DFT results

Calculations on Ni3In2Se2 (R-3m) (+1% uniaxial strain along [1-100], other dimensions held) with DFT-LDA yield an average DOS within approximately ±0.2 eV of the Fermi level of 0.562 states/eV per atom. Calculations on tetragonal Sr$_5$CaCd$_4$ (P4/mmm) (ε$_{biax}$ = +2% in the (001) plane, all other strains zero) with r2SCAN meta-GGA yield an average nearest-neighbor distance ⟨d$_{NN}$⟩ of 3.584 angstrom, a shortest Ca–neighbor distance in the first coordination shell of 4.134 angstrom and a maximum first-shell Ca–neighbour separation r$_{max}$ of 4.204 angstrom. Calculations on cubic SrVS$_3$ (Pm-3m) (fixed SrSiS$_3$ cell) with vdW-DF2 yield a total magnetic moment per atom of 0.22 Bohr magnetons per atom. Calculations on trigonal CsRbPdC$_2$ (P3m1) with DFT-LDA yield an E$_f$ of 0.06 eV atom⁻¹. Calculations on tetragonal Nb$_3$MoRu$_2$ (P4/mmm) (biaxial ε$_∥$ = +2%, (001) plane) with r2SCAN meta-GGA yield an energy difference ΔE with respect to the unstrained lattice of 16.11 meV atom⁻¹ and a ⟨σ$_∥$⟩ (tension positive) of 8.157 GPa. With r²SCAN50, we obtain for rhombohedral PtZr$_3$S$_6$Se$_2$ (R-3m) ([0001] axis strained uniaxially by -0.8%) a calculated E$_{gap}$ of 3.21 eV. Calculations on Hf2TeSH2Br2 (Pm) with SevenNet-l3i5+D3(BJ) (machine-learned potential) yield an E$_f$ of -1.24 eV atom⁻¹. With PET-OMAD-S (machine-learned potential), we obtain for tetragonal Ti$_4$TaC$_5$ (I4/m) a bulk modulus B$_0$ of 258 GPa. With r2SCAN meta-GGA, we obtain for orthorhombic TaCoPtAl$_5$ (Pmm2) an E$_f$ of -0.47 eV atom⁻¹. Calculations on monoclinic La$_2$C$_2$N$_4$O (C2/c) with DFT (PBEsol) yield a V/N of 13.5 Å3/atom. As measured, La2C2N4O (C2/c) has a volume of 13.86 Å³/atom (diffraction). With WC, we obtain for WGe2 (I4/mmm) a calculated E$_{gap}$ of 0.00 eV. Calculations on ThCr2Si2-type NpCo$_2$Si$_2$ with MVS (remark: not the ground state; doubtful) yield a total magnetic moment per atom of 0.31 Bohr magnetons per atom. Calculations on tetragonal Ni$_2$C (P4$_2$/mnm) (fixed Ni$_2$N cell) with r2SCAN meta-GGA yield an average DOS within approximately ±0.2 eV of the Fermi level of 0.316 states/eV per atom. With vdW-DF-cx, we obtain for orthorhombic La$_4$Pd$_3$Li (Pmm2) an average DOS within approximately ±0.2 eV of the Fermi level of 0.958 states/eV per atom. Calculations on YFeZn5 (P4/mmm) with DFT (PBEsol) (remark: not the ground state) yield an average DOS within approximately ±0.4 eV of the Fermi level of 0.790 states/eV per atom, a highest Γ-point phonon frequency of the simulation cell of 262.8 1/cm and a largest atomic spin magnetic moment of 1.885 μB. Calculations on monoclinic Ba$_3$Ga$_4$Si$_2$ (C2/m) with r²SCAN-L yield a calculated E$_{gap}$ of 0.00 eV. Calculations on bismuthinite (bismuth trisulfide) (Pnma) with r²SCAN+D3(BJ) yield a V/N of 25.0 Å3/atom. As measured, it has a volume of 25.11 Å³/atom (diffraction). Calculations on tetragonal PtPd$_2$Cu$_9$ (P4/mmm) with r2SCAN meta-GGA yield an average DOS within approximately ±0.4 eV of the Fermi level of 0.357 states/eV per atom. Calculations on tetragonal Sr$_2$Zn$_3$Ga$_4$Si (P-4m2) (biaxial ε$_∥$ = +0.8%, (001) plane) with PET-MAD-S 1.6 (machine-learned potential) yield an energy difference ΔE with respect to the unstrained lattice of 0.644 meV atom⁻¹ and a ⟨σ$_∥$⟩ (tension positive) of 0.638 GPa. Calculations on rock-salt cadmium(II) sulfide with HSE06 hybrid DFT yield a calculated E$_{gap}$ of 1.23 eV. In experiments on CdS (P63mc), the band gap is 2.4 eV (bulk). With r2SCAN meta-GGA, we obtain for tetragonal La$_4$Cu$_4$O$_4$SSe$_3$ (P4mm) a V/N of 17.8 Å3/atom. With HSE06 hybrid DFT, we obtain for cubic HfZr$_3$Co$_4$Pd$_4$In$_4$ (P-43m) a calculated E$_{gap}$ of 0.00 eV. Calculations on hexagonal Hf$_2$ZrV$_3$N$_6$ (P-62m) with PET-OMat-S (machine-learned potential) yield a bulk modulus B$_0$ of 280 GPa. Calculations on a two-dimensional crystal of ScSb$_3$Se$_4$Te$_2$ with r2SCAN meta-GGA yield a lattice parameter a of 4.065 angstrom, a length of lattice vector b of 7.153 angstrom, an average nearest-neighbor distance ⟨d$_{NN}$⟩ of 2.785 angstrom, a thickness between the outermost atoms of 6.887 angstrom, a shortest Se–neighbor distance in the first coordination shell of 2.671 angstrom and a maximum first-shell Se–neighbour separation r$_{max}$ of 3.242 angstrom.